First-principles data

Experiment gives Co2N (Pnnm) a = 4.606 Å (X-ray powder photographs, on the paper's own axes). Experiment gives unstrained Co2N (Pnnm) a density of 7.66 g/cm³ (X-ray density). r2SCAN gives Co₂N [Pnnm, orthorhombic] (+2.4% (001) biaxial strain) an a-axis lattice constant of 4.303 Å, a length of lattice vector b of 4.663 Å, a lattice constant c of 2.725 Å, a crystal density of 8.010 g cm⁻³, a nearest-neighbor distance averaged over all atoms of 1.882 Å and a shortest Co–neighbor distance in the first coordination shell of 1.882 Å.
r2SCAN predicts that ZrWSn₂S₈ [C2/m, monoclinic] has an a-axis lattice constant of 12.68 Å, a length of lattice vector b of 7.442 Å, a lattice constant c of 7.159 Å, a crystal density of 4.512 g cm⁻³, a nearest-neighbor distance averaged over all atoms of 2.482 Å and a β (conventional cell) of 123.1 °.
In the lab, CdAs2 (I4122) at ambient pressure shows a = 7.95, c = 4.67 Å (powder, X-ray diffraction) and a density of 5.8 g/cm³ (directly measured). PBEsol gives CdAs₂ [I4₁22, tetragonal] (external pressure of 3 GPa) an a-axis lattice constant of 7.751 Å, a lattice constant c of 4.644 Å, a crystal density of 6.244 g cm⁻³, a nearest-neighbor distance averaged over all atoms of 2.510 Å, a shortest As–neighbor distance in the first coordination shell of 2.445 Å and a maximum first-shell As–neighbour separation r_max of 2.638 Å.
HSE06+D3 predicts that GaAlSeS [P3m1, trigonal] has an a-axis lattice constant of 3.668 Å, a lattice constant c of 8.108 Å, a crystal density of 3.652 g cm⁻³, a nearest-neighbor distance averaged over all atoms of 2.384 Å and a mean bond length at the Ga site for 4-fold coordination of 2.451 Å.